Compound, Symmetry, Functional, Result, measured
Li8SnGeO8, "Amm2, no. 38", DFT-r2SCAN, m_e* 0.61 mₑ, -
N (elemental nitrogen), "Pa-3, no. 205", HSE06+D3(BJ), calculated bandgap 9.39 eV, "N2 (Pa-3): optical gap = 8.5 eV (film, 6 K, VUV absorption)"